| Compound | Symmetry | System | Functional | Result | experiment |
|---|---|---|---|---|---|
| InGaN₂ | #8 | - | DFT (PBEsol) | lattice parameter a 12.37 Å; b-axis lattice constant 3.344 Å; cell parameter along the c axis 8.011 Å; ρ 6.619 g/cc; ⟨d_NN⟩ 2.010 Å; ∠(a, c) of the conventional cell 105.1 ° | - |
| SrAl₆ZrO₁₂ | #5 | ε_biax = -3% in the (100) plane | HSE06@PBE | computed minimum direct band gap 5.873 eV | - |
| MnFe₂PtNi₈ | #99 | - | DFT (PBE) | lattice parameter a 3.615 Å; cell parameter along the c axis 10.74 Å; ρ 9.836 g/cc; ⟨d_NN⟩ 2.517 Å | - |
| orthorhombic strontium stannate | #62 | - | rigid-ion Morse (force field) | atomic volume 13.4 Å3/atom | volume 13.13 Å³/atom (diffraction) |
| Ga₄PAs₃ | #160 | ε_biax = -0.5% in the (0001) plane | PBE0 | computed VBM–CBM gap 1.96 eV | Ga4PAs3 (alloy, F-43m): band gap 1.72 eV (film, photoluminescence) |
| InN (indium nitride) | - | - | SCAN | atomic volume 15.5 Å3/atom | volume 15.39 Å³/atom (diffraction) |
| MgBi | #187 | ε_biax = +2% in the (0001) plane | PET-OMAD-S (machine-learned potential) | atomic volume 27.2 Å3/atom | - |
| m-zirconia | - | - | rigid-ion Morse (force field) | atomic volume 11.8 Å3/atom | volume 11.88 Å³/atom (diffraction) |